Simulation summary

formula; symmetry; system; theory; remark; result; observed
Zr3Si3N8; R-3m, no. 166; ε_[11-20] = +1.5%, uniaxial; PET-OMAD-S (machine-learned potential); -; mean atomic volume 10.9 A^3/atom; -
Sb2RuFeO6; R3; -; PBEsol; -; "DOS near EF (about ±0.2 eV) 0.627 states/eV per atom; spin polarization near the Fermi level 29.68 %; maximum atom-resolved spin moment 3.326 Bohr magnetons"; -
Ni2MgSn; Fm-3m, no. 225; -; SevenNet-l3i5 (machine-learned potential); -; mean atomic volume 14.6 A^3/atom; volume = 14.17 Å³/atom (diffraction)
GaBNAs; P-6m2, no. 187; -; PET-MAD-S 1.6+D3(BJ) (machine-learned potential); without LO-TO splitting; top zone-centre optical mode 917 cm^-1; -
B1 zirconium(III) nitride; -; -; revPBE; -; "single-crystal elastic constant C44 119.5 GPa; VRH Poisson's ratio 0.246; longitudinal wave velocity of the polycrystalline aggregate 7.841 km s⁻¹; vt (polycrystal) 4.548 km s⁻¹; ΘD (elastic) 651.7 K"; C44 = 138 GPa (295 K, neutron scattering), Poisson's ratio = 0.22 (sound velocity), Debye temperature = 515 K (B1, calorimetric, computed per mole of metal atoms, not per mole of all atoms, low-temperature specific heat)
ordered Hf0.5Ti0.5O2; P2_1/c, no. 14; -; PBE; -; min. NN distance for Ti 1.957 Å; -
Fe3AuNi8; Pmmm, no. 47; -; PBEsol; -; "DOS near EF (about ±0.4 eV) 0.915 states/eV per atom; spin polarization near the Fermi level -61.76 %; maximum atom-resolved spin moment 2.911 Bohr magnetons"; -
TiRu2Ag; Fm-3m, no. 225; -; PBEsol; -; mean atomic volume 14.7 A^3/atom; -
ordered Hf0.25Ti0.75O2; P-42m, no. 111; -; r²SCAN; -; calculated minimum vertical band gap 2.946 eV; -
HgGeTe2; -; sheet; LDA; doubtful; work function φ 5.15 eV; -
BaMgS2; R-3m, no. 166; -; PET-OMAD-S+D3(BJ) (machine-learned potential); without LO-TO splitting; top zone-centre optical mode 275 cm^-1; -
HgZn2S3; P3m1, no. 156; -0.5% equibiaxial strain in (0001); r²SCAN; -; "hole effective mass (harmonic mean over directions) 0.454 m_0; strain energy 0.436 meV atom⁻¹; mean in-plane stress (negative in compression) -0.544 GPa"; -
Mg2LaTe3F; P-6m2, no. 187; -; PBEsol; -; ΔEf -1.66 eV per atom; -
PtCoNi2Si8; P4mm, no. 99; -; r²SCAN; -; DOS near EF (about ±0.4 eV) 0.178 states/eV per atom; -
La4N2Te3; Pnnm, no. 58; -; PBE; -; hole effective mass (harmonic mean over directions) 0.713 m_0; -
ordered GeTe0.5Se0.5; -; sheet, uniaxial Δa/a0 = +2% at fixed transverse dimensions, with a the shortest lattice vector; rSCAN; doubtful; ionization potential (IP) 4.73 eV; -